Task: estimate the rVV10 result for a sheet of Ni5AlSe2 (I4/mmm) (1 layer).
Answer: work function Φ 4.89 eV

Q: What does HSE give for the (100) surface of BaCaCdPAs (Cmc2_1, No. 36) (8.7 Å film)?
A: The calculated bandgap energy is 1.33 eV.

Q: What does GGA-PBEsol give for the (001) surface of Fe3Co2Ni7 (C2) (6.0 Å film)?
A: The E_surf is 2.52 J/m^2.

Q: What does HSE give for the (11-20) surface of Ga3B2NP4 (R3m, No. 160) (3.4 Å film)?
A: The VBM depth below vacuum is 6.19 eV.

Q: What does r2SCAN+rVV10 give for Ga4Al3N7 (R3m, No. 160)?
A: The calculated max. energy gap near E_F is 2.684 eV and the calculated energy separation between the highest filled and lowest empty states is 2.684 eV.

Q: What does AK13 give for HgMg2S2Te (P3m1, No. 156)?
A: The m_h* (harmonic average over directions) is 0.420 m_e.

When ZnO (P63mc) is measured, the volume is 11.90 Å³/atom (293 K, diffraction).
Task: estimate the GGA-PBEsol result for ZnO (Pbca).
Answer: volume per atom 12.3 Å³ per atom

Task: estimate the GGA-PBEsol result for a neutral vacant Au site (Va_Au) in KAuSe2 (P4/mbm, No. 127) (32-atom cell) (remark: doubtful).
Answer: net spin magnetisation per cell 0.322 Bohr magnetons and largest local spin magnetic moment μ_spin 0.027 Bohr magnetons